First-principles data

- WMo3N4 [P63mc]: GGA-PBE volume 10 Å³ per atom
- InGaN2 [Cm], -4.5% uniaxial strain along [001]: GGA-PBE calculated smallest direct gap 0.545 eV; vs expt.: In0.5Ga0.5N (alloy, wurtzite, P63mc): band gap = 1.75 eV (film, 295 K, optical absorption)
- YSc₂Ga₃N₆ [P3m1]: GGA-PBE calculated smallest direct gap 1.368 eV
- KScTi₂O₆ [Amm2]: HSEsol calculated band gap 4.0 eV
- Mn₄O₅ [Cmcm]: r²SCAN (remark: not the ground state) magnetic moment 2.0 μB per atom
- FeCo6Pt7 [P4/mmm]: MACE-MPA-0 (machine-learned potential) lowest optical phonon at the zone centre (negative if imaginary) 35.66 cm⁻¹
- CaPd₂Si₂ [I4/mmm], under 6 GPa pressure: GGA-PBE calculated band gap 0.0 eV
- ordered Hg₀.₅Zn₀.₅S [P3m1], under 6 GPa pressure: DFT-LDA change in volume -6.898 %
- chalcopyrite ZnGeP2 [I-42d], -1% biaxial strain in the (001) plane: r²SCAN electron effective mass 0.34 electron masses
- ordered In₀.₄Ga₀.₄Al₀.₂As [Cm], uniaxial strain ε = +1.5% along [001]: GFN1-xTB (tight binding) uniaxial stress, positive in tension 0.689 GPa
- Sb₂I₂F₁₁ [C2]: r²SCAN density of states within about 0.4 eV of the Fermi level 0.145 states/eV per atom
- La4AgHgCu2Sb8 [I-42m], -3% uniaxial strain along [001]: GGA-PBE volume 26 Å³ per atom